Calculated properties

triclinic Dy₁₂Ge₅S₂₈ [P1, triclinic] was studied in r2SCANh, where its mean atomic volume equals 21.3 A^3/atom.
Within r2SCAN, from the Fermi surface, orthorhombic nickel monosilicide [Pnma, orthorhombic] is found to have a mean intraband plasma frequency of 5.41 eV. When NiSi (Pnma) is measured, the plasma energy is 3.8 eV (Drude fit to optical constants).